First-principles data

At the PBEsol level, rhombohedral elemental antimony (R-3m) ((0001) plane strained biaxially by +1%) shows a Drude plasma energy (in the basal plane) of 3.029 eV, a Drude plasma energy (along c) of 2.015 eV, an energy relative to the unstrained cell of 1.885 meV/atom and a mean in-plane stress, positive in tension of 0.987 GPa. According to RPBE, BAlP2 (P3m1) (remark: without LO-TO splitting) has a top optical phonon of 677 cm⁻¹. According to LDA, Ca4SO3 (Pm-3m) has a mean electron mass of 0.45 electron masses. At the HSE06@PBE level, cadmium(II) chloride (Pnnm) shows a calculated band gap of 4.01 eV. As measured, CdCl2 (R-3m) has a band gap of 6.4 eV (single crystal, near-normal-incidence reflectance).